First-principles data

Formula & Symmetry & System & lab value & Functional & Result \\
\hline
alpha-SrSiO3 & C2/c & - & - & G0W0@r2SCAN (with r2SCAN's spin-orbit coupling added) & calculated least direct gap by G0W0 with spin-orbit coupling 7.90 eV; calculated excess of the least direct gap over the band gap by G0W0 with spin-orbit coupling 0.05 eV \\
trigonal GaGeSe₃ & P3̄1m & - & - & r2SCAN+rVV10 & magnetic moment 0.0 μB per atom \\
tetragonal AlGa₃P₄ & I4̄2m & - & - & r2SCAN+rVV10 & formation energy -0.6 eV per atom \\
KYTe2 & R-3m & - & - & r2SCAN+rVV10 & formation energy -1.7 eV per atom \\
(215̄)-oriented monoclinic AsSeTe surface & C2/m & - & - & r2SCAN+rVV10 & surface energy 0.3 J/m² \\
tetragonal AlIn₃P₄ & I4̄2m & - & - & HSE06 & complexity factor of the holes in HSE06 1.4; hole mass in HSE06, in the lightest direction 0.58 mₑ; hole mass in HSE06, in the heaviest direction 0.67 mₑ; least vertical distance from the holes' band to the next, near its edge, in HSE06 0.03 eV; assured complexity factor of the holes in HSE06 1.4; assured density-of-states mass of the holes in HSE06 0.75 mₑ \\
cubic Co₁₆InSi₁₅ & Fm3̄m & - & - & r2SCAN & shear modulus 82 GPa; Young's modulus 218 GPa \\
trigonal C₂Nb₃Sn₂Ti & P3m1 & - & - & r2SCAN & magnetic moment 0.0 μB per atom \\
monoclinic FeRh₂Te₄ & C2/m & - & - & r2SCAN+rVV10 & exfoliation energy 26.5 meV/Å² \\
tetragonal Hf₃O₈Si & I4̄2m & - & - & a search for hops corrected in HSE06 (with a learned potential, which alone relaxed some or all structures) & migration barrier for interstitial Cu along the easiest path, by HSE06 0.992 eV \\
tetragonal Cd₂InLiS₄ & I4̄2m & neutral V_S center & - & HSE06 & change of the net moment by a vacancy 0.00 μB \\
hexagonal ClLi & P6₃mc & - & ClLi (Fm-3m): formation enthalpy = -408.6 kJ/mol (298 K) & HSE06+D3 & formation energy -2.1 eV per atom \\
orthorhombic Si₂Sr & Pnma & - & Si2Sr (I41/amd): formation enthalpy = -120.9 kJ/mol (298 K, Knudsen effusion mass spectrometry and weight loss) & r2SCAN+rVV10 & formation energy -0.4 eV per atom \\
orthorhombic Pt₃V₂ & Immm & - & - & r2SCAN & bulk modulus 227 GPa \\
triclinic AgP₈S₃₂Sn₈Tl₇ & P1 & - & - & HSEsol & formation energy -0.4 eV per atom \\
monoclinic Al₃InN₄ & Cm & - & - & G0W0 with spin-orbit coupling & calculated band gap 4.0 eV \\